Computed values

DFT (r2SCAN) run on Cs3Ag7 (space group Cmmm) finished: bulk modulus = 31 GPa
r²SCAN+U run on CrRbF6 (space group #148) (remark: the magnetic order is undecided) finished: magnetization M = 0.12 μB/atom
hybrid DFT (HSE06) run on GaEr3S6 (space group #36) (remark: 4f levels left out) finished: theoretical minimum direct energy gap = 3.06 eV [measured: band gap = 3.08 eV (powder, optical absorption edge)]
DFT (r2SCAN) run on Fe2Nb4N (space group #227) finished: heat of formation = -0.48 eV/atom
DFT (r2SCAN) run on AlFeSi (space group #64) finished: V/N = 13.8 Å³ per atom
DFT (r2SCAN) run on Zn7Pd4La3 (space group #71) finished: energy width of the hyperbolic regime = 0.00 eV, chroma C* = 5, CIELAB lightness = 80.7, redness (a*) = 3, b* value = 4, smallest principal plasma frequency ħω_p = 2.73 eV
AMSET without the carriers' screening of phonons (r²SCAN's bands fitted to HSE06's, with spin-orbit coupling) run on ZnMgTeSe (space group #160) finished: AMSET hole drift mobility at T = 900 K = 16 cm2/V·s, peak thermoelectric power factor (PF) for holes calculated with AMSET at 900 K = 6.6 μW/(cm K²), Seebeck coefficient calculated with AMSET at 900 K and a hole concentration of 10¹⁹ cm⁻³ = 378 μV/K, p-type zT_max at 900 K for an assumed κ_lat = 0.47, hole drift mobility along the second-best axis at T = 900 K from AMSET = 23 cm2/V·s, Fröhlich scattering rate for holes in the pristine material at 900 K = 200.7 per ps
DFT (r2SCAN) run on TlRhHo4 (331) (space group #216) finished: surface energy = 1.20 J/m^2